First-principles data

Al<sub>4</sub>C<sub>2</sub>Sn (No. 160)
functional: DFT-LDA
density of states within about 0.2 eV of the Fermi energy: 0.223 states/eV per atom

TaVWC<sub>2</sub> (No. 160)
functional: GGA-PBEsol
ΔE<sub>f</sub>: -0.41 eV/atom

InGa3N2Sb2 (R3m)
functional: GGA-PBE
volume per atom: 21.4 Å³ per atom

GaSb (No. 123)
functional: SCAN
density of states within about 0.2 eV of the Fermi energy: 0.524 states/eV per atom

CaSrO4 (I422)
functional: GW (G₀W₀@PBEsol)
calculated E<sub>g</sub>: 5.14 eV

AgMnO<sub>2</sub> (No. 63)
functional: GGA-PBEsol
highest spin magnetic moment among all atomic sites: 3.586 Bohr magnetons

Sn<sub>2</sub>HfGeSi<sub>2</sub>N<sub>8</sub> (No. 6), under biaxial strain of +0.8% in the (001) plane
functional: DFT-LDA
calculated lowest direct band-gap energy E<sub>dir</sub>: 1.655 eV

Hf3SiO8 (Cmmm)
functional: r²SCAN
remark: doubtful: it includes the strain energy of another functional's geometry
ΔE<sub>f</sub>: -3.54 eV/atom

YLuAl2O6 (P-3m1)
functional: GGA-PBE
unit-cell edge length a: 3.440 Å
length of lattice vector c: 11.52 Å
density: 5.820 g/cm³
mean nearest-neighbour distance: 1.944 Å

ScPb<sub>3</sub>B<sub>3</sub> (No. 160)
functional: GGA-PBEsol
density of states within about 0.2 eV of the Fermi energy: 0.617 states/eV per atom

KBiHf<sub>2</sub>O<sub>6</sub> (No. 25), at p = 7.5 GPa
functional: GGA-PBEsol
volume per atom: 13.4 Å³ per atom

CsSnI<sub>2</sub>Br (No. 74), C2/m atomic arrangement
functional: GGA-PBE
ΔE<sub>f</sub>: -1.19 eV/atom

AgBiCl4, sheet
functional: r²SCAN
ionisation energy: 6.46 eV

W2Sn2S5Se3 (Cm)
functional: rev-vdW-DF2
volume per atom: 22.7 Å³ per atom

Fe<sub>2</sub>SeTe (No. 99)
functional: rev-vdW-DF2
density of states within about 0.2 eV of the Fermi energy: 0.784 states/eV per atom
avg. Fermi velocity v<sub>F</sub>: 2.643 10⁵ m/s
spin polarization ratio near the Fermi energy: 0.74 %
highest spin magnetic moment among all atomic sites: 1.744 Bohr magnetons

ZrSe2 (P21/c)
functional: HSE06@PBE
calculated lowest direct band-gap energy E<sub>dir</sub>: 1.533 eV
measured: ZrSe2 (P-3m1): smallest direct gap 1.61 eV

Y<sub>3</sub>Sc<sub>3</sub>InN<sub>7</sub> (No. 160), under biaxial strain of +0.75% in the (0001) plane
functional: GGA-PBEsol
volume per atom: 12.8 Å³ per atom

Sn<sub>2</sub>GeMgO<sub>4</sub>, 2D sheet
functional: GGA-PBEsol
mean nearest-neighbour distance: 2.025 Å
separation of the outermost nuclei along the surface normal: 2.349 Å
unit-cell edge length a: 4.004 Å
b-axis length: 7.063 Å
avg. NN distance at the Mg site (4 neighbors): 1.985 Å

Ga<sub>3</sub>AlSb<sub>4</sub> (No. 156)
functional: PET-OMAD-S (machine-learned potential)
ΔE<sub>f</sub>: -0.12 eV/atom

half-Heusler ThPtSn
functional: HSE
calculated lowest direct band-gap energy E<sub>dir</sub>: 1.265 eV

SrCuOSe (No. 63)
functional: r2SCAN+rVV10
density of states within about 0.2 eV of the Fermi energy: 0.216 states/eV per atom

Fe<sub>4</sub>CoMnNi<sub>2</sub> (No. 123)
functional: MACE-MPA-0 (machine-learned potential)
lowest zone-centre optic mode frequency (negative when imaginary): -47.44 cm-1

Cu<sub>2</sub>O (No. 224), +1.5% uniaxial strain parallel to [111]
functional: rigid-ion Morse (force field)
volume per atom: 13.0 Å³ per atom
measured: unstrained Cu2O (Pn-3m): volume 12.96 Å³/atom (diffraction)

SiSn (P63mc)
functional: r²SCAN
isotropic shear modulus μ (Hill approximation): 42.36 GPa
isotropic Young's modulus in the Voigt–Reuss–Hill (VRH) scheme: 103.9 GPa
ΔE (vs. P3m1 phase): 33.02 meV/atom
Hill-averaged Poisson ratio: 0.227
hardness (Vickers, empirical estimate): 6.397 GPa